Computed values

[DFT-PBEsol] Nb-Ga compound Nb3Ga [P42/n, No. 86]: bulk modulus = 178 GPa; vs expt.: Nb3Ga (Pm-3n): bulk modulus 198 GPa (powder)